Q: What does r2SCAN give for Ta4VWMn2 (P4/mmm, No. 123) (superlattice with a 1 + 1 repeat)?
A: The volume per atom is 15.3 A^3/atom.

Task: estimate the PBEsol result for HoTiGe (P4/nmm, No. 129).
Answer: volume per atom 20.4 A^3/atom
As measured, HoTiGe (P4/nmm) has a volume of 20.30 Å³/atom (diffraction).

Q: What does HSE06 give for Yb2PdPtSb2 (Pmn21, No. 31) (superlattice with a 2 + 2 repeat)?
A: The volume per atom is 24.3 A^3/atom.

Q: What does r2SCAN give for titanium(III) nitride?
A: The volume per atom is 9.5 A^3/atom.
In experiments on TiN (Fm-3m), the volume is 9.49 Å³/atom (diffraction).

Q: What does PBEsol give for Ir2Co3Ni3 (Pmn21, No. 31) (superlattice with a 2 + 2 repeat)?
A: The volume per atom is 11.5 A^3/atom.

Q: What does r2SCAN give for B19 WIr (Pmma)?
A: The volume per atom is 15.0 A^3/atom.
In experiments on WIr (Pmma), the volume is 14.78 Å³/atom (diffraction).

Q: What does PBEsol give for SrCaIr2 (Pmc21, No. 26)?
A: The volume per atom is 25.6 A^3/atom.

Q: What does r2SCAN give for Cr3Fe3N2 (P312, No. 149) (superlattice with a 2 + 2 repeat) (remark: doubtful)?
A: The volume per atom is 10.3 A^3/atom.